At the r2SCAN meta-GGA level, Al<sub>36</sub>(CN)N<sub>35</sub> (space group Cm) shows a calculated energy gap of 1.0 eV.
According to r2SCAN+rVV10, the (10-14) surface of Mg3MoO6 (space group R3) (remark: may be polar) has a γ<sub>surf</sub> of 1.4 J m-2.
At the r2SCAN meta-GGA level, Ti<sub>8</sub>H (space group P-3m1) shows a heat of formation of 0.0 eV atom⁻¹.
At the r2SCAN+rVV10 level, SrAu<sub>2</sub>Bi<sub>4</sub> (space group P4<sub>2</sub>/mnm) shows a ρ of 10.85 g/cc, an energy above the convex hull of competing phases of 90 meV/atom, a cohesive energy of 3.10 eV atom⁻¹ and a DOS at E<sub>F</sub> of 0.50 per eV per atom.
At the r2SCAN meta-GGA level, Ba<sub>3</sub>RuO<sub>6</sub> (space group P2<sub>1</sub>/c) shows a volume of 17 Å³/atom.
At the RPBE level, a (0 0 1)-oriented Nd<sub>2</sub>CoRuSi<sub>2</sub> surface (space group P-4m2) shows a RPBE ΔE<sub>ads</sub>(*H) of -0.053 eV, a CO adsorption energy (RPBE) of -1.06 eV and an E<sub>ads</sub>(H) − E<sub>ads</sub>(CO) (RPBE) of 1.01 eV.
At the HSE06, as a correction to r2SCAN level, a (1 1 0)-oriented CuNbO<sub>3</sub> surface (space group C2/m) (remark: about 0.7 eV less on a face of like energy) shows an E<sub>vac</sub> − E<sub>C</sub> (HSE06) of 4.84 eV and a HSE06 E<sub>vac</sub> − E<sub>VBM</sub> at the most stable surface of 7.05 eV.
According to r2SCAN, against HSE06's band edges, Mo<sub>V</sub> in α-zinc pyrovanadate has a donor ionization energy of 0.88 eV and a min(E<sub>T</sub> − E<sub>V</sub>, E<sub>C</sub> − E<sub>T</sub>) for the deepest defect level of 0.88 eV.
According to r2SCAN meta-GGA, Pb<sub>16</sub>Zn<sub>4</sub>Ti<sub>3</sub>SnNb<sub>8</sub>O<sub>48</sub> (space group Cm) has a ρ of 8.15 g/cc, an energy above the convex hull of competing phases of 35 meV/atom and a cohesive energy of 5.33 eV atom⁻¹.
At the HSE06 hybrid DFT level, wurtzite indium antimonide (space group P6<sub>3</sub>mc) shows a calculated minimum vertical gap between the valence and conduction bands of 0.36 eV. Measurements on InSb (zincblende, F-43m) find a band gap of 0.18 eV (298 K).
At the r2SCAN+rVV10 level, SrNi<sub>4</sub>Bi<sub>12</sub> (space group Im-3) shows a volume of 26 Å³/atom.
At the r2SCAN+rVV10 level, Li<sub>2</sub>B<sub>2</sub>Se<sub>5</sub> (space group Cmcm) shows a ρ of 3.51 g/cc, an energy above the convex hull of competing phases of 40 meV/atom and a cohesive energy of 3.84 eV atom⁻¹.
According to r2SCAN meta-GGA, LuGa<sub>11</sub>Si<sub>36</sub>C<sub>36</sub>N<sub>12</sub> (space group Cm) has a calculated energy gap of 3.0 eV.
According to DFT (PBEsol), a (10-11)-oriented Ti<sub>3</sub>C<sub>2</sub>As surface (space group P6<sub>3</sub>/mmc) has a γ<sub>surf</sub> of 2.1 J m-2.
According to DFT (PBEsol), Pb<sub>7</sub>CdGa<sub>16</sub>Te<sub>16</sub>Se<sub>16</sub> (space group C2) has a magnetic moment per atom of 0.0 μB per atom.
At the an optimally tuned hybrid (PBE-based, with a spin-orbit correction) level, ordered Ge<sub>0.1875</sub>Si<sub>0.8125</sub> (space group P1) shows a calculated band gap indirectness (E<sub>dir</sub> − E<sub>g</sub>) from the optimally tuned hybrid of 0.33 eV.
According to r2SCAN+rVV10, LiPtIn<sub>4</sub> (space group I4/mcm) has a volume of 21 Å³/atom.
At the r2SCAN meta-GGA level, HfNbO4 (space group C2/m) shows a modulus of rigidity of 99 GPa and an elastic modulus (E) of 257 GPa.
According to r2SCAN meta-GGA, MnNi6Al (space group P4/mmm) has a bulk elastic modulus of 193 GPa.
At the r2SCAN meta-GGA level, InAsO<sub>3</sub> (space group Pnma) shows a calculated minimum vertical gap between the valence and conduction bands of 2.71 eV.
According to HSE06 hybrid DFT, bismuth sodium titanate (space group R3) has a calculated energy gap of 4.2 eV. In the lab, Bi0.5Na0.5TiO3 (rhombohedral perovskite, R3c) shows a band gap of 3.3 eV.
At the r2SCAN, against HSE06's band edges level, Rh<sub>Sn</sub> in Ti<sub>2</sub>Sn<sub>3</sub>O<sub>10</sub> (space group Cmm2) shows a donor ionization energy of 2.39 eV, an acceptor level position above E<sub>v</sub> of 1.79 eV and a min(E<sub>T</sub> − E<sub>V</sub>, E<sub>C</sub> − E<sub>T</sub>) for the deepest defect level of 1.79 eV.
At the RPBE level, the (01-12) surface of CuSnPSe (space group R3m) shows a γ<sub>surf</sub> of 0.3 J m-2.
According to r2SCAN meta-GGA, Hf<sub>7</sub>Mo(P<sub>2</sub>O<sub>7</sub>)<sub>8</sub> (space group P1) has a heat of formation of -2.8 eV atom⁻¹.